NiFe3(0 1 0) surface (space group Cmmm, orthorhombic), 7.8 Å film
functional: PET-OMat-S (machine-learned potential)
specific surface energy: 2.35 J m-2

α-bismuth triselenide, free-standing 2D crystal, 1 layer
functional: PBEsol+D3(BJ)
calculated lowest direct bandgap: 1.214 eV
experiment: Bi2Se3 (tetradymite-type layered, R-3m): optical gap = 0.63 eV (few layers, film, 3 layers, optical absorption)

NiPdCo(11-20) surface (space group P3m1, trigonal), 5.2 Å film
functional: EAM (force field)
specific surface energy: 1.88 J m-2

Ga2InAlO6 (space group R3, rhombohedral), cadmium replacing aluminum, 1 in 4
functional: r2SCAN
cell parameter a: 5.118 Å
c-axis lattice parameter: 13.69 Å
average bond length at the dopant site (6 nearest neighbors): 2.192 Å
relative change in mean atomic volume: 2.707 %

CuTe2Cl (space group P21/c, monoclinic), free-standing 2D crystal, 1 layer
functional: PBE+D3(BJ)
average distance from each atom to its closest neighbor: 2.434 Å
thickness between the outermost atoms: 2.904 Å
cell parameter a: 5.002 Å
b-axis length: 8.034 Å

Mg2Br3Cl (space group Cm)
functional: PBE+D3(BJ)
compression modulus: 20 GPa

CdMgSTe (space group P3m1), (11-20) surface, 8.6 Å film
functional: LDA
remark: doubtful: it includes the strain energy of another functional's geometry
specific surface energy: 0.35 J m-2

monoclinic zirconium oxide(0 0 1) surface, 7.8 Å film
functional: LDA
E_vac − E_CBM: 3.88 eV
experiment: ZrO2 (phase not stated): electron affinity = 2.4 eV